First-principles data

At the r²SCAN level, rhombohedral Nb4W2PtCu (space group R-3m, No. 166) shows a density of 12.57 g/cm³, a mean distance to the nearest neighbour of 2.742 Å, a lattice constant a of 4.536 Å, a lattice constant c of 22.19 Å and a mean distance from the Pt site to its 8 nearest neighbours of 2.795 Å. As measured, Ni3Sn (Pm-3m) has a = 3.735 Å (diffraction). According to GGA-PBEsol, Cu3Au-type Ni3Sn has a density of 9.841 g/cm³, a mean distance to the nearest neighbour of 2.600 Å, a lattice constant a of 3.678 Å and a mean distance from the Sn site to its 12 nearest neighbours of 2.600 Å. At the GGA-PBEsol level, tetragonal Sc4Pt3Zn (space group P4/mmm, No. 123) shows a density of 9.893 g/cm³, a mean distance to the nearest neighbour of 2.823 Å, a lattice constant a of 3.308 Å, a lattice constant c of 12.74 Å and a mean distance from the Pt site to its 8 nearest neighbours of 2.821 Å. At the r²SCAN level, tetragonal W3Si2 (space group P4/mbm, No. 127) shows a density of 14.14 g/cm³, a mean distance to the nearest neighbour of 2.509 Å, a lattice constant a of 6.559 Å, a lattice constant c of 3.317 Å and a mean distance from the W site to its first shell of neighbours of 2.548 Å. At the GGA-PBEsol level, rhombohedral AlZn2SbO6 (space group R3, No. 146) shows a density of 6.155 g/cm³, a mean distance to the nearest neighbour of 1.942 Å, a lattice constant a of 5.112 Å, a lattice constant c of 13.43 Å and a mean distance from the Al site to its 6 nearest neighbours of 1.929 Å. According to r²SCAN, tetragonal Ni8Cd (space group I4/mmm, No. 139) has a density of 9.386 g/cm³, a mean distance to the nearest neighbour of 2.421 Å, a lattice constant a of 7.613 Å, a lattice constant c of 3.553 Å and a mean distance from the Cd site to its 12 nearest neighbours of 2.600 Å. At the HSE level, HfTiFe3Sb2 (space group R3m) shows a density of 10.04 g/cm³, a mean distance to the nearest neighbour of 2.559 Å, a lattice constant a of 4.200 Å, a lattice constant c of 20.71 Å and a mean distance from the Sb site to its first shell of neighbours of 2.705 Å. At the HSE level, monoclinic Rb2PbSn2Se4 (space group C2/m, No. 12) shows a density of 5.160 g/cm³, a mean distance to the nearest neighbour of 2.885 Å, a lattice constant a of 18.05 Å, a lattice constant b of 4.233 Å, a lattice constant c of 8.891 Å and a β of the conventional cell of 118.1 °. At the r²SCAN level, tetragonal Ca2ZrS2Se2 (space group I4/mmm, No. 139) shows a density of 3.593 g/cm³, a mean distance to the nearest neighbour of 2.621 Å, a lattice constant a of 4.906 Å, a lattice constant c of 15.11 Å and a mean distance from the Zr site to its 6 nearest neighbours of 2.523 Å. According to r²SCAN, tetragonal Nb7Si (space group I4/mmm, No. 139) has a density of 8.097 g/cm³, a mean distance to the nearest neighbour of 2.818 Å, a lattice constant a of 4.639 Å, a lattice constant c of 12.93 Å and a mean distance from the Nb site to its 8 nearest neighbours of 2.827 Å. At the r²SCAN level, Sr2Y2O2S3 (space group C2/m) shows a density of 3.951 g/cm³, a mean distance to the nearest neighbour of 2.381 Å, a lattice constant a of 12.98 Å, a lattice constant b of 3.971 Å, a lattice constant c of 9.791 Å and a β of the conventional cell of 126.7 °. According to r²SCAN, hexagonal CoNiSn (space group P-62m, No. 189) has a density of 9.524 g/cm³, a mean distance to the nearest neighbour of 2.527 Å, a lattice constant a of 7.031 Å, a lattice constant c of 2.888 Å and a mean distance from the Co site to its 13 nearest neighbours of 2.742 Å. According to r²SCAN, cubic Ge3Sn (space group Fm-3m, No. 225) has a density of 6.759 g/cm³, a mean distance to the nearest neighbour of 2.995 Å, a lattice constant a of 6.916 Å and a mean distance from the Ge site to its 8 nearest neighbours of 2.995 Å. At the r²SCAN level, Mn3Ga2Si (space group Cmmm) shows a density of 7.158 g/cm³, a mean distance to the nearest neighbour of 2.599 Å, a lattice constant a of 3.754 Å, a lattice constant b of 11.21 Å, a lattice constant c of 3.664 Å and a mean distance from the Ga site to its 12 nearest neighbours of 2.635 Å. According to r²SCAN, monoclinic Mg6SiGe3 (space group Cm, No. 8) has a density of 3.338 g/cm³, a mean distance to the nearest neighbour of 2.649 Å, a lattice constant a of 13.90 Å, a lattice constant b of 8.074 Å, a lattice constant c of 9.827 Å and a β of the conventional cell of 135.0 °. According to r²SCAN, tetragonal Ta8Ge (space group I4/mmm, No. 139) has a density of 15.84 g/cm³, a mean distance to the nearest neighbour of 2.823 Å, a lattice constant a of 9.635 Å, a lattice constant c of 3.434 Å and a mean distance from the Ge site to its 14 nearest neighbours of 3.009 Å. According to r²SCAN, Zr4HfC4 (space group I4/m) has a density of 7.544 g/cm³, a mean distance to the nearest neighbour of 2.245 Å, a lattice constant a of 7.447 Å, a lattice constant c of 4.695 Å and a mean distance from the Hf site to its 4 nearest neighbours of 2.311 Å. According to r2SCAN+rVV10, trigonal PbAs4Se7 (space group P-3m1, No. 164) has a density of 6.142 g/cm³, a mean distance to the nearest neighbour of 2.710 Å, a lattice constant a of 3.851 Å, a lattice constant c of 22.31 Å and a mean distance from the Pb site to its 6 nearest neighbours of 3.001 Å. According to r²SCAN, trigonal ULa2O6 (space group P-3m1, No. 164) has a density of 7.780 g/cm³, a mean distance to the nearest neighbour of 2.234 Å, a lattice constant a of 3.936 Å, a lattice constant c of 9.731 Å and a mean distance from the La site to its 7 nearest neighbours of 2.489 Å. At the GGA-PBEsol level, orthorhombic Au3Cu3Sn2 (space group Pmmm, No. 47) shows a density of 13.02 g/cm³, a mean distance to the nearest neighbour of 2.770 Å, a lattice constant a of 3.839 Å, a lattice constant b of 4.120 Å, a lattice constant c of 8.214 Å and a mean distance from the Au site to its 12 nearest neighbours of 2.859 Å. Experimentally, FeNi2S4 (Fd-3m) has a density of 4.723 g/cm³ (spinel, from unit cell) and a = 9.464 Å (cubic). According to GGA-PBEsol, violarite (FeNi2S4) has a density of 5.047 g/cm³, a mean distance to the nearest neighbour of 2.141 Å, a lattice constant a of 9.258 Å and a mean distance from the Ni site to its 6 nearest neighbours of 2.266 Å. At the GGA-PBEsol level, monoclinic NiSn2Bi (space group P21/m, No. 11) shows a density of 9.470 g/cm³, a mean distance to the nearest neighbour of 2.741 Å, a lattice constant a of 3.859 Å, a lattice constant b of 8.235 Å, a lattice constant c of 5.861 Å and a β of the conventional cell of 108.0 °. At the r²SCAN level, rhombohedral Y5Mn3Sb8 (space group R-3m, No. 166) shows a density of 5.965 g/cm³, a mean distance to the nearest neighbour of 2.970 Å, a lattice constant a of 8.594 Å, a lattice constant c of 20.68 Å and a mean distance from the Mn site to its 6 nearest neighbours of 2.920 Å. At the HSE level, rhombohedral GaSiSbN4 (space group R3, No. 146) shows a density of 3.873 g/cm³, a mean distance to the nearest neighbour of 1.744 Å, a lattice constant a of 5.273 Å, a lattice constant c of 14.72 Å and a mean distance from the Ga site to its 3 nearest neighbours of 1.829 Å. At the GGA-PBEsol level, trigonal InAlSb2 (space group P3m1, No. 156) shows a density of 5.018 g/cm³, a mean distance to the nearest neighbour of 2.721 Å, a lattice constant a of 4.471 Å, a lattice constant c of 14.73 Å and a mean distance from the Sb site to its 4 nearest neighbours of 2.747 Å. According to r²SCAN, Ti4IrAu (space group P4/mmm) has a density of 9.924 g/cm³, a mean distance to the nearest neighbour of 2.748 Å, a lattice constant a of 3.039 Å, a lattice constant c of 10.52 Å and a mean distance from the Ir site to its 8 nearest neighbours of 2.686 Å. According to HSE, Cu2B2S3Se (space group P1) has a density of 4.545 g/cm³, a mean distance to the nearest neighbour of 2.037 Å, a lattice constant a of 5.802 Å, a lattice constant b of 5.802 Å and a lattice constant c of 7.219 Å. At the GGA-PBEsol level, In4Co (space group Ibam) shows a density of 7.956 g/cm³, a mean distance to the nearest neighbour of 2.638 Å, a lattice constant a of 6.918 Å, a lattice constant b of 11.30 Å, a lattice constant c of 5.532 Å and a mean distance from the In site to its 2 nearest neighbours of 2.644 Å. According to HSE, NaBe2Zn2P3 (space group R3m) (R3m order with 50% unlike pairs) has a density of 3.280 g/cm³, a mean distance to the nearest neighbour of 2.324 Å, a lattice constant a of 3.883 Å and a lattice constant c of 61.56 Å. At the GGA-PBEsol level, tetragonal MnNi2Al3 (space group P4/mmm, No. 123) (remark: not the ground state) shows a density of 5.833 g/cm³, a mean distance to the nearest neighbour of 2.488 Å, a lattice constant a of 2.802 Å, a lattice constant c of 9.186 Å and a mean distance from the Ni site to its 8 nearest neighbours of 2.474 Å. According to r²SCAN, CoRu2Ni3Si6 (space group P4mm) has a density of 7.047 g/cm³, a mean distance to the nearest neighbour of 2.334 Å, a lattice constant a of 3.089 Å and a lattice constant c of 14.96 Å. At the rev-vdW-DF2 level, Re5S2Se4Te4 (space group P3m1) shows a density of 9.520 g/cm³, a mean distance to the nearest neighbour of 2.574 Å, a lattice constant a of 3.259 Å, a lattice constant c of 34.54 Å and a mean distance from the Re site to its 6 nearest neighbours of 2.607 Å.